Calculated properties

Y2Ti2O7 (yttrium dititanate) (#12) was studied in r2SCAN meta-GGA (remark: without LO-TO splitting), where its highest phonon wavenumber at q = 0 (without LO–TO splitting) equals 851 cm⁻¹. SrCaGa4O8 (#44) was studied in r2SCAN meta-GGA (remark: without LO-TO splitting), where its highest phonon wavenumber at q = 0 (without LO–TO splitting) equals 795 cm⁻¹. Ti2Ag (#139) was studied in r2SCAN meta-GGA (remark: without LO-TO splitting), where its highest phonon wavenumber at q = 0 (without LO–TO splitting) equals 294 cm⁻¹. SrLa2O4 (#62) was studied in r2SCAN meta-GGA (remark: without LO-TO splitting), where its highest phonon wavenumber at q = 0 (without LO–TO splitting) equals 559 cm⁻¹. Within r2SCAN+U, ScTaVO6 (#102) (remark: has imaginary modes; without LO-TO splitting) is found to have a highest phonon wavenumber at q = 0 (without LO–TO splitting) of 840 cm⁻¹. In3MoO7 (P21) was studied in r2SCAN+U (remark: without LO-TO splitting), where its highest phonon wavenumber at q = 0 (without LO–TO splitting) equals 894 cm⁻¹. Within r2SCAN meta-GGA, SrEr2O4 (#62) (remark: without LO-TO splitting) is found to have a highest phonon wavenumber at q = 0 (without LO–TO splitting) of 624 cm⁻¹. C6H8N2 (#14) was studied in r2SCAN+rVV10 (remark: without LO-TO splitting), where its highest phonon wavenumber at q = 0 (without LO–TO splitting) equals 3127 cm⁻¹. Within r2SCAN meta-GGA, Ag2AuVS4 (#121) (remark: has imaginary modes; without LO-TO splitting) is found to have a highest phonon wavenumber at q = 0 (without LO–TO splitting) of 434 cm⁻¹. Ba3GeO5 (R3m) was studied in r2SCAN meta-GGA (remark: has imaginary modes; without LO-TO splitting), where its highest phonon wavenumber at q = 0 (without LO–TO splitting) equals 747 cm⁻¹. MgZn2CrN4 (#31) was studied in r2SCAN meta-GGA (remark: without LO-TO splitting), where its highest phonon wavenumber at q = 0 (without LO–TO splitting) equals 854 cm⁻¹. Sn5Se6 (C2/m) was studied in r2SCAN+rVV10 (remark: without LO-TO splitting), where its highest phonon wavenumber at q = 0 (without LO–TO splitting) equals 162 cm⁻¹. AgCr(SO4)2 (#12) was studied in r2SCAN+U (remark: without LO-TO splitting), where its highest phonon wavenumber at q = 0 (without LO–TO splitting) equals 1276 cm⁻¹. Within r2SCAN meta-GGA, DyMoO4F (P21/c) (remark: without LO-TO splitting) is found to have a highest phonon wavenumber at q = 0 (without LO–TO splitting) of 995 cm⁻¹. Within r2SCAN+U, NiTeO4 (Imma) (remark: without LO-TO splitting) is found to have a highest phonon wavenumber at q = 0 (without LO–TO splitting) of 707 cm⁻¹. Na2ReO3 (#193) was studied in r2SCAN meta-GGA (remark: without LO-TO splitting), where its highest phonon wavenumber at q = 0 (without LO–TO splitting) equals 862 cm⁻¹. Within r2SCAN meta-GGA, delafossite silver indium oxide (remark: without LO-TO splitting) is found to have a highest phonon wavenumber at q = 0 (without LO–TO splitting) of 611 cm⁻¹. In experiments on AgInO2 (R-3m), the highest zone-centre phonon is 614 cm⁻¹ (3-layer polytype, powder, Raman). titanite (calcium titanium silicate) (#15) was studied in r2SCAN meta-GGA (remark: without LO-TO splitting), where its highest phonon wavenumber at q = 0 (without LO–TO splitting) equals 989 cm⁻¹. Y2NiPdO6 (P21/c) was studied in r2SCAN+U (remark: without LO-TO splitting), where its highest phonon wavenumber at q = 0 (without LO–TO splitting) equals 599 cm⁻¹. Within r2SCAN+U, ZnMnIrO6 (#163) (remark: without LO-TO splitting) is found to have a highest phonon wavenumber at q = 0 (without LO–TO splitting) of 713 cm⁻¹. CaAl2Si2-type BaCd2As2 (#164) was studied in r2SCAN+rVV10 (remark: without LO-TO splitting), where its highest phonon wavenumber at q = 0 (without LO–TO splitting) equals 166 cm⁻¹. Within r2SCAN+U, MgNiF4 (I41md) (remark: without LO-TO splitting) is found to have a highest phonon wavenumber at q = 0 (without LO–TO splitting) of 534 cm⁻¹. Within r2SCAN+rVV10, GeSiSe3 (#12) (remark: without LO-TO splitting) is found to have a highest phonon wavenumber at q = 0 (without LO–TO splitting) of 492 cm⁻¹. Within r2SCAN meta-GGA, Cu2Al2Se3S (#5) (remark: without LO-TO splitting) is found to have a highest phonon wavenumber at q = 0 (without LO–TO splitting) of 411 cm⁻¹. Within PBEsol+U, orthorhombic lanthanum cuprate (remark: without LO-TO splitting) is found to have a highest phonon wavenumber at q = 0 (without LO–TO splitting) of 667 cm⁻¹. Experimentally, it has a highest zone-centre phonon of 684 cm⁻¹ (10 K, infrared reflectance with Kramers-Kronig analysis). Within r2SCAN meta-GGA, WSb2O6 (#4) (remark: without LO-TO splitting) is found to have a highest phonon wavenumber at q = 0 (without LO–TO splitting) of 981 cm⁻¹. Experimentally, WSb2O6 (P-1) has a highest zone-centre phonon of 884 cm⁻¹ (nanostructure, 295 K, Raman). Ag3MnF8 (#148) was studied in r2SCAN+U (remark: without LO-TO splitting), where its highest phonon wavenumber at q = 0 (without LO–TO splitting) equals 584 cm⁻¹. Ba3NiIr2O9 (#194) was studied in r2SCAN+U (remark: without LO-TO splitting), where its highest phonon wavenumber at q = 0 (without LO–TO splitting) equals 738 cm⁻¹. Within r2SCAN+U, FeF2 (iron(II) fluoride) (#60) (remark: has imaginary modes; without LO-TO splitting) is found to have a highest phonon wavenumber at q = 0 (without LO–TO splitting) of 499 cm⁻¹. Experimentally, FeF2 (P42/mnm) has a highest zone-centre phonon of 496 cm⁻¹ (polarized Raman scattering at room temperature). CuHgSCl (Pmma) was studied in r2SCAN+rVV10 (remark: has imaginary modes; without LO-TO splitting), where its highest phonon wavenumber at q = 0 (without LO–TO splitting) equals 355 cm⁻¹. Within r2SCAN+U, NiVO4 (#8) (remark: has imaginary modes; without LO-TO splitting) is found to have a highest phonon wavenumber at q = 0 (without LO–TO splitting) of 831 cm⁻¹. Ca4PtO6 (#167) was studied in r2SCAN meta-GGA (remark: without LO-TO splitting), where its highest phonon wavenumber at q = 0 (without LO–TO splitting) equals 628 cm⁻¹.